Computed values

According to LAK, neutral H at an interstitial site (H_i) in AlB2-type HfB2 (space group P6/mmm, #191) (under +1.6% of biaxial strain in the (0001) plane, 24-atom cell, Hf-rich) has a formation energy of 1.92 eV.
At the PBE+D3(BJ) level, a (010) slab of Ge2N2O (space group Cmc21, #36) (11.7 Å film) shows an ionization energy of 6.63 eV.
According to LDA, the (0001) surface of β-Si3N4 (space group P63/m) (4.4 Å film) has an ionization energy of 6.04 eV.
According to PBEsol, Ge3N4 (space group I-43d) has a volume of 11.3 Å³/atom.
At the HSE06@PBE level, a thin film exposing the (110) face of GaAs (about 10 Å thick) shows a computed band gap of 1.43 eV.
At the r²SCAN level, a (11-20) slab of Nb2MoCN2 (space group P-6m2, #187) (7.4 Å film) (remark: doubtful: it includes the strain energy of another functional's geometry) shows a surface energy of 2.80 J/m2.
According to vdW-DF-C09, GeSSe (space group P3m1, #156) has a density of states within about 0.4 eV of the Fermi level of 0.219 states/eV per atom.
According to PBEsol, a sheet of Hf2S2TeSe has a lattice constant a of 3.683 Å, a mean distance to the nearest neighbour of 2.597 Å, a height between the outermost atoms of 3.285 Å, a mean distance from Te to its 3 nearest neighbours of 2.881 Å and a mean distance from Se to its 3 nearest neighbours of 2.655 Å.
According to r²SCAN, neutral antisite Ca on the Ba sublattice (Ca_Ba) in ordered Ba0.75Ca0.25H2 (space group Pm-3m, #221) (48-atom cell) has a computed widest gap near the Fermi level of 0.758 eV and a computed gap between filled and empty levels of 0.758 eV.
At the PBEsol level, Sc4Pd3PtSb4 (space group P-43m, #215) shows a shear modulus (Hill average) of 52.91 GPa, a Young's modulus (Hill average) of 137.5 GPa, a highest zone-centre vibration of the computed cell of 247.4 cm⁻¹, an energy of mixing from ScPdSb and ScPtSb in the F-43m structure of 1.363 meV/atom, a Poisson's ratio (Hill average) of 0.300 and a longitudinal speed of sound in a polycrystal of 4.852 km/s.
At the PBE level, MgZnAl4O8 (space group F-43m, #216) shows a mean electron effective mass of 0.35 m_e.
At the HSE06@PBE level, SnS2 (space group Fd-3m, #227) shows a computed band gap of 2.01 eV. Experiment gives SnS2 (hexagonal, P-3m1) a band gap of 2.3 eV.
At the PBEsol level, ordered W0.5Mo0.5 (space group Imma, #74) shows a lattice constant a of 3.145 Å, a lattice constant b of 4.447 Å, a lattice constant c of 8.885 Å, a density of 14.96 g/cm³, a mean distance to the nearest neighbour of 2.720 Å and a shortest distance between two atoms of 2.720 Å.
At the HSEsol level, the (110) surface of ZnTe (space group F-43m) (8.7 Å film) shows an ionization energy of 5.84 eV. As measured, it has an ionisation energy of 5.76 eV ((110) face).
According to PBE+D3(BJ), CdI2-type MgBr2 has a lattice constant a of 3.817 Å, a lattice constant c of 6.265 Å, a density of 3.868 g/cm³, a mean distance to the nearest neighbour of 2.672 Å and a mean spacing of the layers of 6.265 Å. In experiments on it, a = 3.81, c = 6.26 Å (CdI2 type) and the density is 3.72 g/cm³ (trigonal).
According to PET-OMAD-S (machine-learned potential), VWN2 (space group Imm2, #44) has a shear modulus (Hill average) of 196.6 GPa, a Young's modulus (Hill average) of 495.9 GPa, a Poisson's ratio (Hill average) of 0.261, a longitudinal speed of sound in a polycrystal of 7.187 km/s, a transverse speed of sound in a polycrystal of 4.086 km/s and an elastic Debye temperature of 643.8 K.
At the SevenNet-l3i5 (machine-learned potential) level, Gd8O8Se3S (space group P-3m1, #164) shows a bulk modulus of 103 GPa.
At the PBE level, a (10-10) slab of Hf2InC MAX phase (space group P63/mmc, #194) (11.5 Å film) shows a surface energy of 2.34 J/m2.
According to LDA, a (010) slab of TaW2Mo (space group Cmm2, #35) (4.5 Å film) has a work function of 4.85 eV.
According to MACE-MPA-0 (machine-learned potential), a neutral H interstitial in calcite-type GaBO3 (space group R-3c) (40-atom cell, from the pure elements) has a formation energy of 0.36 eV.
According to PBEsol, Hf incorporated on the Ti sublattice (Hf_Ti) in TiSiO4 (space group C2, #5) (1 in 6) (remark: doubtful) has a substitution energy of -0.46 eV.
At the PBE+D4 level, the (101) surface of theta-Al2Cu (space group I4/mcm) (5.7 Å film) shows a work function of 4.46 eV.
According to PBE+D3(BJ), Ga incorporated on the Mg sublattice (Ga_Mg) in ordered Mg0.5Hg0.5S (space group R3m, #160) (1 in 7) (remark: doubtful: it includes the strain energy of another functional's geometry) has a substitution energy of 2.02 eV.
According to PBEsol, the (11-20) surface of FeCoSi4 (space group R-3m) (3.8 Å film) (remark: doubtful) has a work function of 4.83 eV.
At the PBE+D3(BJ) level, a 2D slab of 1T-TaS2 (space group P-3m1, #164) (1 layer) shows a mean distance to the nearest neighbour of 2.471 Å, a height between the outermost atoms of 3.085 Å and a lattice constant a of 3.343 Å.
According to PBEsol, InAl2GaO6 (space group Cm, #8) has a formation energy of -2.41 eV/atom.
At the PBE level, In2Ga4PSb3As2 (space group Pm, #6) shows a volume of 28.2 Å³/atom.
At the PBE level, a (110) slab of zinc-blende AlP (5.8 Å film) shows an electron affinity of 5.20 eV.
At the r²SCAN+D3(BJ) level, a sheet of GaTe (space group R3m) (2 layers) shows a hole mass (harmonic mean over directions) of 1.578 m_e.
At the rVV10 level, BN (space group P-6m2, #187) shows a volume of 9.1 Å³/atom. Experimentally, BN (F-43m) has a volume of 5.91 Å³/atom (diffraction).
According to LDA, a neutral O vacancy (V_O) in stishovite (SiO2) (24-atom cell, Si-rich) has a formation energy of 2.36 eV.
According to PBE, a (100) slab of HfNi2Si2 (space group I4/mmm, #139) (3.8 Å film) has a surface energy of 2.02 J/m2.